Compound	Space group	System	Method	Volume [Å³ per atom]	experiment
U2SiAs	C2/m	-	r2SCAN meta-GGA	23.4	-
La8Ni4Zn2Sn2H	I-42m	NSP calculation	r2SCAN meta-GGA	24.9	-
Tl2O2(CO3)	Cmcm	-	r²SCAN+rVV10	12.1	-
Ba2LaScO5	Ima2	-	r2SCAN meta-GGA	17.4	-
Sc2MgZrAs4	Cmmm	-	r2SCAN meta-GGA	20.7	-
Mg2AlO2(BO3)	Pbam	-	r2SCAN meta-GGA	8.9	-
BiCo3O6	P1	-	r²SCAN+U	11.1	-
LaRh	P63/mmc	-	GGA-PBE	25.1	-
CsW2P2	I4/mmm	-	GGA-PBE	23.5	-
CaLa2S3F2	R-3m	-	r2SCAN meta-GGA	20.6	-
Cd2PdF6	Cmce	-	r²SCAN+rVV10	12.9	-
YbUO4	R-3m	-	r²SCAN+rVV10	12.4	-
Li2MoO4	I-42d	-	r2SCAN meta-GGA	12.4	Li2MoO4 (R-3): volume = 13.49 Å³/atom (150 K, diffraction)
YCu2InP2	P-3m1	-	r2SCAN meta-GGA	18.7	-
Rb2Li3InO4	Ibam	-	r2SCAN meta-GGA	14.8	-
BaDyCuTe3	Cmcm	-	r²SCAN+rVV10	30.7	-
CaAlTeI3	P21/m	-	r²SCAN+rVV10	37.9	-
LaIrGaSn2	P4/nmm	-	BEEF-vdW	24.4	-
Sr3NTe	Pm-3m	-	r²SCAN+rVV10	27.6	-
TlSbF6	R-3	-	r2SCAN meta-GGA	16.1	-
LiMg2F5	P21/m	-	r2SCAN meta-GGA	11.2	-
Cs2Pb2S3	I213	-	r2SCAN meta-GGA	42.7	-
Na3SnSbO6	P1	-	r2SCAN meta-GGA	13.1	-
strontium niobium oxynitride	Ima2	-	r²SCAN+rVV10	13.3	-